Compound, Space group, Case, experiment, Functional, Result
Hf4 Mn1 Rh3, "P4/mmm, #123", -, -, MACE-MPA-0 (machine-learned potential), K0 161 GPa
In1 Sb1 Se3, "P3m1, #156", "freestanding sheet, 3-layer", bulk In1 Sb1 Se3 (Pnma): band gap = 0.92 eV (optical measurement), N12-SX, computed Eg (direct) 0.862 eV
Ir2 La5 Sb1, "Fmmm, #69", -, -, rMS-RPBEl, DOS within ~0.4 eV of EF 0.885 states/eV per atom
TiWPt2Si4, P2/m, -, -, EV93, DOS within ~0.4 eV of EF 0.402 states/eV per atom
Ba1 Cu4 P2 (10-11) surface, "R-3m, #166", 3.4 Å thick film, -, SG4, DOS within ~0.2 eV of EF 0.371 states/eV per atom
C3 Ge2 Si3, "Pm, #6", "carbon-site aluminum (AlC) (site 1 of 3), 1 of 12 replaced", -, GFN1-xTB (tight binding), DOS within ~0.4 eV of EF 0.097 states/eV per atom
B4PAs2Sb, Cm, -, -, TPSS, computed Eg (direct) 1.086 eV
Pd1 Sb1 Sr1 (11-20) surface, "P-6m2, #187", 4.5 Å thick film, -, TASK, computed band gap 0.0 eV